{"compound": "LaIn₃(BO₃)₄", "space_group": "R3̄", "method": "HSE06", "cell volume per atom [Å³ per atom]": 11}
{"compound": "Zr₁₀Pb₃B₁₆", "space_group": "P3m1", "method": "r2SCAN", "relative area of the most exposed facet family in the Wulff construction [%]": 83, "⟨γ⟩_Wulff [J m-2]": 0.62}
{"compound": "Ta₂₆C₂₇", "space_group": "Fm3̄m", "method": "r2SCAN", "net spin moment [μB per atom]": 0.0}
{"compound": "MgSnSe₃", "space_group": "R3̄", "method": "r2SCAN+rVV10", "cell volume per atom [Å³ per atom]": 24}
{"compound": "CdIn₂GeP₄", "space_group": "I4̄2m", "method": "r2SCAN+rVV10", "ΔH_f [eV per atom]": -0.2}
{"compound": "Zn2Al2Te5", "space_group": "C2", "method": "r2SCAN+rVV10", "modulus of rigidity (G) [GPa]": 22, "Young modulus [GPa]": 55}
{"compound": "Sc₂Nb₂N₅H", "space_group": "C2", "method": "r2SCAN", "cell volume per atom [Å³ per atom]": 11}
{"compound": "La5Ni3Ga2Si3BrF", "space_group": "R3m", "method": "r2SCAN+rVV10", "remark": "the magnetic order is undecided", "net spin moment [μB per atom]": 0.1}
{"compound": "Rh₃GaAs₂", "space_group": "P2₁/m", "system": "(001)-oriented surface", "method": "r2SCAN", "r²SCAN adsorption energy E_ads of molecularly adsorbed CH₄ [eV]": -0.07}
{"compound": "Nb2PtSe6", "space_group": "P-3m1", "method": "r2SCAN", "ΔH_f [eV per atom]": -0.8}
{"compound": "PbZr₂O₆", "space_group": "P2₁/c", "system": "(311̄)-oriented surface, on: anion", "method": "r2SCAN", "energy of adsorption E_ad of H bound to an anion [eV]": -2.17}
{"compound": "SrLaMnAlO₆", "space_group": "P6₃/mmc", "method": "r2SCAN+rVV10", "theoretical density [g/cm3]": 6.10, "formation energy ΔE_cp relative to the most competing phases [meV per atom]": 24, "energy of cohesion [eV per atom]": 6.23}
{"compound": "β-Ca₂SiO₄", "method": "r2SCAN", "cell volume per atom [Å³ per atom]": 12, "expt.": "volume = 12.37 Å³/atom (diffraction)"}
{"compound": "Mg₂Ta₂Mo₃N₈", "space_group": "Cmcm", "system": "(111)-oriented surface", "method": "r2SCAN", "surface energy [J m-2]": 2.4}
{"compound": "Ba₄Zr₄Al₁₄Te", "space_group": "P4/mmm", "method": "r2SCAN", "remark": "the magnetic order is undecided", "net spin moment [μB per atom]": 0.0}
{"compound": "PbCu₁₆In₈B₇HSe₃₁", "space_group": "P1", "method": "r2SCANh", "theoretical density [g/cm3]": 5.84, "formation energy ΔE_cp relative to the most competing phases [meV per atom]": 59}
{"compound": "SrAgScTeO6", "space_group": "Pc", "method": "r2SCAN", "net spin moment [μB per atom]": 0.0}
{"compound": "Na2MgHfTe4", "space_group": "P2/m", "method": "r2SCAN", "modulus of rigidity (G) [GPa]": 21, "Young modulus [GPa]": 52}
{"compound": "LaAsO4", "space_group": "I41/amd", "method": "r2SCAN", "net spin moment [μB per atom]": 0.0}
{"compound": "TmAuS₂", "space_group": "R3̄m", "method": "r2SCAN", "theoretical density [g/cm3]": 6.99, "formation energy ΔE_cp relative to the most competing phases [meV per atom]": 39}
{"compound": "SrGa₂P₂", "space_group": "R3̄m", "method": "r2SCAN+rVV10", "cell volume per atom [Å³ per atom]": 22}
{"compound": "wurtzite GaAs", "space_group": "P63mc", "system": "interstitial H", "method": "the study of a defect in HSE06 (with r2SCAN's lattice and size correction)", "donor level below the CBM (HSE06) [eV]": 0.57, "defect acceptor charge transition level (CTL) relative to E_V from the HSE06 hybrid functional [eV]": 0.79, "HSE06 energy separation between the deepest defect level and the nearest band edge [eV]": 0.57, "formation energy of interstitial H⁺ at the valence band maximum (HSE06, relative to H₂ gas) [eV]": 1.52}
{"compound": "MgIn₂SnN₄", "space_group": "I4̄", "system": "(100)-oriented surface", "method": "the study of adsorption in HSE06+D4 (starting from r2SCAN+rVV10's structures)", "ΔE_ads of O (HSE06-D4) [eV]": -0.58}
{"compound": "β-Ta₂N", "method": "r2SCAN", "cell volume per atom [Å³ per atom]": 13}